{"compound": "trigonal Se", "system": "biaxial ε_∥ = -1.6%, (10-10) plane", "method": "PBE+D3(BJ)", "E(ε) − E(0) [meV/atom]": 2.995, "average in-plane normal stress (+ tensile, − compressive) [GPa]": -1.080}
{"compound": "ScPb2NbO6", "space_group": "No. 25", "system": "biaxial ε_∥ = -1.5%, (010) plane", "measured": "unstrained ScPb2NbO6 (alloy, Pm-3m): band gap 3.2 eV (optical absorption edge)", "method": "DFT-r2SCAN", "theoretical E_g [eV]": 2.7}
{"compound": "GdNiHg2Ga2", "space_group": "No. 63", "method": "PBE+U", "average volume per atom [Å³/atom]": 20}
{"compound": "AuAl2Bi2", "space_group": "No. 15", "system": "uniaxial strain ∥ [001]: +1%, transverse dimensions constant", "method": "DFT-PBEsol", "average nearest-neighbour interatomic distance [Å]": 2.698, "minimum first-shell coordination distance d_min of Al [Å]": 2.561, "longest center-to-vertex distance in the Al coordination polyhedron [Å]": 2.605}
{"compound": "In8WSSe6", "space_group": "P3m1", "system": "at 1 GPa", "method": "rVV10", "average volume per atom [Å³/atom]": 29}
{"compound": "Mg3SeTe2", "space_group": "No. 119", "method": "DFT-PBEsol", "remark": "without LO-TO splitting", "highest optical phonon frequency at Γ [cm-1]": 294}
{"compound": "Ti4PdPt3Ge4", "space_group": "No. 215", "method": "DFT (LDA)", "remark": "doubtful: it includes the strain energy of another functional's geometry", "enthalpy of formation [eV atom⁻¹]": -0.8}
{"compound": "Sc2InAl2N5", "space_group": "C2/c", "method": "PET-OMat-S (machine-learned potential)", "average volume per atom [Å³/atom]": 11}
{"compound": "Cd2MgSe3", "space_group": "P3m1", "method": "PET-OMAD-S (machine-learned potential)", "compression modulus [GPa]": 49}
{"compound": "zinc-blende CdTe", "measured": "volume 34.01 Å³/atom (diffraction)", "method": "rSCAN", "average volume per atom [Å³/atom]": 35}
{"compound": "TiNi2Al", "space_group": "Fm-3m", "method": "DFT (LDA)", "D(E) averaged from about 0.2 eV below to about 0.2 eV above E_F [states/eV per atom]": 0.834, "avg. Fermi velocity v_F [10⁵ m/s]": 3.120}
{"compound": "fcc Ir", "space_group": "Fm-3m", "measured": "volume 14.15 Å³/atom (diffraction)", "method": "DFT-r2SCAN", "average volume per atom [Å³/atom]": 14}
{"compound": "PtSiCSn", "space_group": "P3m1", "method": "DFT-PBE", "theoretical E_g [eV]": 0.0}
{"compound": "Cd2Zn3S3Se2", "space_group": "No. 160", "method": "DFT-PBEsol", "average volume per atom [Å³/atom]": 23}
{"compound": "4H-Cu", "space_group": "No. 194", "system": "[11-20] axis strained uniaxially by +1.5%", "measured": "unstrained Cu (Fm-3m): volume 11.79 Å³/atom (293 K, diffraction)", "method": "DFT-r2SCAN", "average volume per atom [Å³/atom]": 11}
{"compound": "In3GaSb2P2", "space_group": "No. 35", "system": "2 GPa", "method": "PET-OMAD-S (machine-learned potential)", "average volume per atom [Å³/atom]": 27}
{"compound": "Cu4OS", "space_group": "P-43m", "method": "rSCAN", "average electron effective mass [m0]": 0.20}
{"compound": "HfTiN", "space_group": "No. 65", "method": "DFT-PBE", "unit-cell edge length a [Å]": 7.033, "b [Å]": 7.545, "c [Å]": 3.152, "mass density [g/cm³]": 9.544, "average nearest-neighbour interatomic distance [Å]": 2.140}
{"compound": "HfSnO4", "space_group": "No. 115", "method": "DFT-PBEsol", "direction-averaged hole mass m_h (harmonic mean) [m0]": 1.721}
{"compound": "CoPd3Ni2Si3", "space_group": "No. 156", "method": "DFT-PBEsol", "D(E) averaged from about 0.2 eV below to about 0.2 eV above E_F [states/eV per atom]": 0.419}
{"compound": "AlN", "system": "2D sheet, uniaxially strained by -1.6% along a shortest lattice vector", "method": "DFT-PBE", "E(ε) − E(0) [meV/atom]": 3.913, "2D uniaxial stress σ (positive in tension) [N/m]": -1.857}
{"compound": "ZrTi5N6", "space_group": "No. 12", "method": "GFN1-xTB (tight binding)", "remark": "without LO-TO splitting", "highest optical phonon frequency at Γ [cm-1]": 476}
{"compound": "Ni2CoAl", "space_group": "No. 156", "system": "2.5 GPa", "method": "EAM (force field)", "remark": "doubtful: it relaxed to a cell whose proportions differ from the given one's by over 8%", "average volume per atom [Å³/atom]": 12}
{"compound": "Pb4HfO6", "space_group": "R-3c", "method": "DFT-PBEsol", "direction-averaged hole mass m_h (harmonic mean) [m0]": 0.816}
{"compound": "Co2Pd3Si10", "space_group": "I4/mmm", "system": "+1.6% biaxial strain in the (001) plane, other dimensions held", "method": "MACE-MPA-0 (machine-learned potential)", "E(ε) − E(0) [meV/atom]": 6.615, "average in-plane normal stress (+ tensile, − compressive) [GPa]": 4.251}
{"compound": "NbRu2IrO8", "space_group": "No. 44", "system": "10 GPa", "method": "r²SCAN+D3(BJ)-ATM", "D(E) averaged from about 0.4 eV below to about 0.4 eV above E_F [states/eV per atom]": 0.437}
{"compound": "GeSnBr2I2", "space_group": "No. 160", "system": "[1-100] axis strained uniaxially by +1.2%", "method": "rev-vdW-DF2", "E(ε) − E(0) [meV/atom]": 0.394, "uniaxial stress (+ tensile, − compressive) [GPa]": 0.328}
{"compound": "zinc-blende HgSe", "space_group": "No. 216", "measured": "volume 28.15 Å³/atom (diffraction)", "method": "SevenNet-0+D3(BJ) (machine-learned potential)", "average volume per atom [Å³/atom]": 30}
{"compound": "BiNbC2", "space_group": "No. 186", "method": "r²SCAN+D3(BJ)", "enthalpy of formation [eV atom⁻¹]": 0.7}
{"compound": "MgPb2Zn3Se6", "space_group": "No. 157", "method": "PET-OMat-S+D3(BJ) (machine-learned potential)", "minimum optical phonon frequency ω_min at the Γ point (imaginary modes negative) [cm-1]": 16.78}
{"compound": "Ti3Pt3GeSi2", "space_group": "No. 189", "system": "biaxial ε_∥ = -1%, (0001) plane", "method": "DFT-r2SCAN", "E(ε) − E(0) [meV/atom]": 3.095, "average in-plane normal stress (+ tensile, − compressive) [GPa]": -3.327}
{"compound": "Co3NiGe4", "space_group": "No. 146", "system": "biaxial ε_∥ = -0.8%, (0001) plane", "method": "PET-OMAD-S (machine-learned potential)", "average volume per atom [Å³/atom]": 12}